DFT results

DFT (r2SCAN) predicts that Na5InO4 (Pmmn, No. 59) has a modulus of rigidity of 24.2 GPa and a Young's modulus of 63 GPa. DFT (r2SCAN) gives Eu2Rh5B4 (Fmmm, No. 69) a modulus of rigidity of 93 GPa and a Young's modulus of 237 GPa. DFT (PBE) gives Cr4ReB5 (Cmcm) a modulus of rigidity of 204 GPa and a Young's modulus of 503 GPa. DFT (r2SCAN) predicts that VNi2 (Cmcm, No. 63) has a modulus of rigidity of 85 GPa and a Young's modulus of 226 GPa. DFT (r2SCAN) predicts that MgVN2 (R-3m, No. 166) has a modulus of rigidity of 167 GPa and a Young's modulus of 404 GPa. r2SCAN+rVV10 gives Cs3Ag3P2 (R-3m) a modulus of rigidity of 9 GPa and a Young's modulus of 25 GPa. DFT (r2SCAN) predicts that EuY3S4 (Pmmm, No. 47) has a modulus of rigidity of 49 GPa and a Young's modulus of 124 GPa. DFT (r2SCAN) predicts that sodium nitrite (NaNO2) (Imm2, No. 44) has a modulus of rigidity of 12.9 GPa and a Young's modulus of 34 GPa. r2SCAN+rVV10 gives KCu3O4 (P4/mmm, No. 123) a modulus of rigidity of 30 GPa and a Young's modulus of 79 GPa. DFT (r2SCAN) gives TiCrB (P-62m, No. 189) a modulus of rigidity of 163 GPa and a Young's modulus of 383 GPa. DFT (PBE) gives MgAlB4 (P6/mmm, No. 191) a modulus of rigidity of 130 GPa and a Young's modulus of 311 GPa. DFT (r2SCAN) predicts that YMgSn (P63/mmc) has a modulus of rigidity of 37 GPa and a Young's modulus of 91 GPa. DFT (r2SCAN) predicts that LaLuSe2 (R-3m) has a modulus of rigidity of 40 GPa and a Young's modulus of 103 GPa. DFT (r2SCAN) gives Zr2CoAl3 (R-3m) a modulus of rigidity of 96 GPa and a Young's modulus of 229 GPa. r2SCAN+rVV10 predicts that PbO2 (P-3m1) has a modulus of rigidity of 30 GPa and a Young's modulus of 78 GPa. DFT (PBE) gives spinel Tm2MgS4 a modulus of rigidity of 26 GPa and a Young's modulus of 69 GPa. DFT (r2SCAN) predicts that Mn2NiCuAs2 (Pmn21, No. 31) has a modulus of rigidity of 33.6 GPa and a Young's modulus of 90.9 GPa. DFT (r2SCAN) predicts that KNaHfO3 (C2/c) has a modulus of rigidity of 25.4 GPa and a Young's modulus of 66 GPa. DFT (r2SCAN) gives ReNiB (Pnma, No. 62) (spin polarization neglected) a modulus of rigidity of 136 GPa and a Young's modulus of 360 GPa. DFT (r2SCAN) predicts that Gd2CI (R-3m) has a modulus of rigidity of 42.5 GPa and a Young's modulus of 105 GPa. r2SCAN+rVV10 gives Tl2HgSiTe4 (C222) a modulus of rigidity of 13 GPa and a Young's modulus of 34 GPa. DFT (r2SCAN) predicts that BaRh2Si2 (I4/mmm) has a modulus of rigidity of 52 GPa and a Young's modulus of 126 GPa. DFT (r2SCAN) predicts that YPtGa (Pnma, No. 62) has a modulus of rigidity of 33 GPa and a Young's modulus of 92 GPa. DFT (r2SCAN) gives WNi4 (I4/m) a modulus of rigidity of 106 GPa and a Young's modulus of 279 GPa. In experiments on WNi4 (alloy, Fm-3m), the Young's modulus is 253 GPa (film, nanoindentation). r2SCAN+rVV10 predicts that HgAuI3 (Cc, No. 9) (spin polarization neglected) has a modulus of rigidity of 4 GPa and a Young's modulus of 12 GPa. DFT (PBE) gives LuIr3 (Pm-3m, No. 221) a modulus of rigidity of 103.5 GPa and a Young's modulus of 269 GPa. DFT (PBE) predicts that HfRh (Cmcm, No. 63) has a modulus of rigidity of 33.6 GPa and a Young's modulus of 94 GPa. DFT (r2SCAN) gives LaPtIn (P-62m, No. 189) a modulus of rigidity of 31 GPa and a Young's modulus of 85 GPa. DFT (r2SCAN) gives Rb2LiUH6 (Fm-3m, No. 225) a modulus of rigidity of 11.8 GPa and a Young's modulus of 29 GPa. DFT (PBE) predicts that γ′-Ni3Ga has a modulus of rigidity of 78 GPa and a Young's modulus of 205 GPa. DFT (PBE) predicts that HoCo2Ge2 (I4/mmm, No. 139) has a modulus of rigidity of 71 GPa and a Young's modulus of 180 GPa. DFT (r2SCAN) gives UNi2Al3 (P6/mmm, No. 191) a modulus of rigidity of 91 GPa and a Young's modulus of 219 GPa.